Computed values

We ran hybrid DFT (HSE06) on BeCdSe<sub>2</sub> in Cm (at 1 GPa) and found that its theoretical band gap is 2.5 eV.
We ran HSEsol on CaPtAl<sub>2</sub> in R3m and found that its theoretical band gap is 0.0 eV.
When SnZnSe<sub>2</sub> in P6<sub>3</sub>mc is calculated with hybrid DFT (HSE06), the theoretical band gap is 0.7 eV.
When AgMn<sub>2</sub>GaTe<sub>4</sub> in I-42m (on the lattice of AgMn2InTe4) is calculated with HISS, the theoretical band gap is 2.4 eV.
We ran GLLB-SC on B<sub>3</sub>As<sub>2</sub>Sb in P3m1 (-2.25% biaxial strain in the (10-10) plane, other dimensions held) and found that its theoretical band gap is 0.8 eV.
When YSc<sub>2</sub>Al<sub>3</sub>N<sub>6</sub> in P3m1 is calculated with TASK, the theoretical band gap is 0.8 eV.
When NbO in Pm-3m (at 5 GPa) is calculated with hybrid DFT (HSE06), the theoretical band gap is 0.0 eV. As measured, NbO (NaCl type, Pm-3m) at ambient pressure has a band gap of 0 eV (a metal, no gap).
When Hf<sub>2</sub>TaSe<sub>4</sub>Te<sub>2</sub> in P3m1 is calculated with HSE06+D3(BJ), the theoretical band gap is 0.0 eV.
We ran GW (G0W0 from r²SCAN) on BeMg<sub>3</sub>Se<sub>4</sub> in I-42m (on the lattice of BeMg3S4) and found that its theoretical band gap is 4.2 eV.
When HgS in Pmmn is calculated with hybrid DFT (HSE06), the theoretical band gap is 0.7 eV. In experiments on HgS (P3221), the band gap is 2.27 eV (roughly, an optical gap, at an unstated temperature).
We ran DFT (r2SCAN) on infinite-layer LaNiO<sub>2</sub> and found that its theoretical band gap is 0.0 eV.
We ran HSE12s on TaAs in I4<sub>1</sub>md and found that its theoretical band gap is 0.0 eV.